The (010) surface of Al5PAs3Sb [Imm2] (4.1 Å film) was studied in DFT-PBEsol, where its ionization potential equals 5.08 eV.

The neutral boron vacancy (VB) in AlB2-type B2Zr [P6/mmm, No. 191] (24-atom host supercell) was studied in WC, where its D(E) averaged from about 0.4 eV below to about 0.4 eV above EF equals 0.266 states/eV per atom.

the trigonal AlAsInP(11-20) surface [P3m1, No. 156] (film thickness 6.1 Å) was studied in PET-OMat-S (machine-learned potential), where its surface energy per unit area equals 0.59 J/m².

Neutral arsenic on the aluminum site (AsAl) (next to 4 As) in orthorhombic ordered AlP0.25As0.75 [Pmm2, No. 25] (32-atom host supercell, chemical potentials taken from the elemental phases) was studied in PET-OMat-S (machine-learned potential), where its formation energy equals 2.15 eV.

Within HSE06@PBE, the tetragonal AlBr4Cl2Cs2In(100) surface [I4/mmm, No. 139] (film thickness 11.9 Å) (remark: doubtful: the cell's symmetry or starting geometry may have kept it from a lower structure) is found to have an ionization potential of 5.69 eV.

ferruccite (BF4Na) [Cmcm, No. 63] was studied in HSE06@PBE, where its calculated band gap equals 10.58 eV.

Within DFT-r2SCAN, Mg3ICl5 [P31m] is found to have a calculated band gap of 5.52 eV.

the orthorhombic As2Ga3Sb(010) surface [Imm2, No. 44] (film thickness 18.8 Å) was studied in SevenNet-l3i5 (machine-learned potential), where its surface energy per unit area equals 0.56 J/m².

Within DFT-PBEsol, the orthorhombic Cu2NiPt(110) surface [Pmm2, No. 25] (film thickness 4.2 Å) is found to have a D(E) averaged from about 0.2 eV below to about 0.2 eV above EF of 1.415 states/eV per atom.

Boron replacing nitrogen (BN) (next to 3 Mo and 3 Ti) in trigonal Mo3N4Ti [P-3m1, No. 164] (+2% equibiaxial strain parallel to (0001), B doping level 25%) was studied in DFT (LDA), where its lattice parameter a equals 2.867 Å, its c-axis lattice parameter equals 11.18 Å, its ⟨d⟩ from the doped site to its 6 NNs equals 2.205 Å and its volume change per atom equals 1.831 %.

Within revPBE, phosphorus replacing oxygen (PO) (site 1 of 2) in tetragonal Cr2MnO4 [I4_1md, No. 109] (1 out of 16) is found to have a net spin magnetic moment per cell of 1 μB and a highest spin magnetic moment among all atomic sites of 3.742 μB.

monoclinic InTe [C2/m, No. 12] was studied in SevenNet-0 (machine-learned potential) (remark: doubtful: it relaxed to a cell whose proportions differ from the given one's by over 8%), where its volume per atom equals 31.1 Å³ per atom. In the lab, InTe (Fm-3m) shows a volume of 29.22 Å³/atom (diffraction).

HfTiSe2Te2 [Pm] was studied in r²SCAN+D3(BJ), where its D(E) averaged from about 0.2 eV below to about 0.2 eV above EF equals 0.275 states/eV per atom.

Within DFT-r2SCAN, YLuV2O8 [I-4] (remark: doubtful: it includes the strain energy of another functional's geometry) is found to have an alloy formation enthalpy from the I41/a parent compounds LuVO4 and YVO4 of 0.951 meV per atom.

The neutral manganese vacancy (VMn) (10-fold site) in tetragonal Mg2Mn2N [P4/mmm, No. 123] (30-atom host supercell, chemical potentials taken from the elemental phases) was studied in vdW-DF2 (remark: not the ground state; doubtful: it includes the strain energy of another functional's geometry), where its formation energy equals 0.98 eV.

Within MACE-MPA-0 (machine-learned potential), the orthorhombic C3Hf2Zr(001) surface [Immm, No. 71] (film thickness 9.8 Å) is found to have a surface energy per unit area of 3.26 J/m².